Calculated properties

Cd4S3Te (P3m1), -3.6% biaxial strain in the (0001) plane, other dimensions held by vdW-DF-C09 => calculated E_gap 0.00 eV
tetragonal Na2Si2O5 (No. 123), biaxially strained by -0.5% in the (100) plane by PBEsol => calculated E_gap 1.21 eV
rutile SnO2 (P42/mnm) by PBE0 => calculated E_gap 3.08 eV; vs measured: band gap = 3.5 eV (rutile)
rhombohedral SnPbSeTe (No. 160), uniaxial strain ∥ [0001]: -3.6% by rev-vdW-DF2 => calculated E_gap 0.00 eV
tetragonal Pb2TiZrO6 (No. 107) by HSE06 => calculated E_gap 3.67 eV
monoclinic HfZrGe2O8 (No. 12), lattice fixed to that of HfZrTi2O8 by PBE => calculated E_gap 1.41 eV
anti-CdI2-type Ti2O, +1.5% (0001) biaxial strain, out-of-plane dimension fixed by rev-vdW-DF2 => calculated E_gap 0.00 eV
trigonal InPO4 (No. 152) by HSE06@PBE => calculated E_gap 5.00 eV; vs measured: InPO4 (Cmcm): band gap = 3.8 eV
SnSe2, 2D slab by HSE06 => calculated E_gap 1.48 eV
LaYHf2O7 (Imma), +1% biaxial strain in the (100) plane by PBEsol => calculated E_gap 3.67 eV
hexagonal TaNbW2S4Se4 (No. 187) by LDA => calculated E_gap 0.00 eV
tetragonal InGaAl2N4 (No. 111) by GW (G0W0 from PBE) => calculated E_gap 3.07 eV
monoclinic NaFeO2 (No. 12), +2.4% (100) biaxial strain, out-of-plane dimension fixed by AM05 (remark: doubtful: the gap is so narrow that the bands may be crossed or inverted) => calculated E_gap 0.09 eV
orthorhombic InGaAlN3 (No. 36) by HSE06@PBE => calculated E_gap 2.58 eV
rock-salt LiCl, biaxially strained by -1% in the (001) plane by GW (G0W0 from PBE) => calculated E_gap 9.14 eV; vs measured: unstrained LiCl (NaCl structure, Fm-3m): band gap = 9.5 eV (approximate value)
GeSi2 (Cm), -0.75% biaxial strain in the (001) plane by HSE06@PBE => calculated E_gap 0.95 eV
orthorhombic PdAs (No. 36) by vdW-DF2 => calculated E_gap 0.00 eV
tetragonal Ba3HfNb2O9 (No. 123) by r2SCAN+rVV10 => calculated E_gap 0.00 eV
orthorhombic Ge3SnZr2O9 (No. 65), under 12 GPa by r²SCAN => calculated E_gap 1.97 eV
CdZn3Te4 (Pm) by PBEsol => calculated E_gap 0.95 eV
ordered InTe0.25S0.75, 2D slab, +1% in-plane biaxial strain by PW91 => calculated E_gap 1.71 eV
tetragonal BaPbZr2O6 (No. 123) by MS2 => calculated E_gap 3.46 eV
trigonal ordered Ge0.5Si0.5C (No. 156), biaxially strained by +1% in the (0001) plane by HSE06 => calculated E_gap 2.73 eV
rhombohedral PtPdSi4 (No. 166), strained +3% in shear between [1-100] and [0001] by RPBE => calculated E_gap 0.00 eV
rhombohedral YAlO3 (No. 167), biaxially strained by +0.75% in the (0001) plane by r²SCAN => calculated E_gap 5.62 eV
tetragonal Hf3SiO8 (No. 121) by PBE => calculated E_gap 4.68 eV
rhombohedral SrTiO3 (No. 160) by PBEsol => calculated E_gap 1.95 eV; vs measured: SrTiO3 (cubic perovskite, Pm-3m): band gap = 3.3 eV (indirect, approximate)
tetragonal CsI3 (No. 139) by vdW-DF => calculated E_gap 0.00 eV; vs measured: CsI3 (Pnma): band gap = 1.79 eV (single crystal)
rhombohedral ZnSiN2 (No. 160) by HSE06 => calculated E_gap 1.98 eV
orthorhombic Pb2SnTiO6 (No. 38) by PBE0 => calculated E_gap 3.63 eV
wurtzite InN by PBE0 => calculated E_gap 1.23 eV; vs measured: band gap = 0.7 eV (wurtzite, 298 K, approximate)
CuAu-ordered Ga0.5Al0.5N (No. 115) by GW (G0W0 from PBEsol) => calculated E_gap 4.51 eV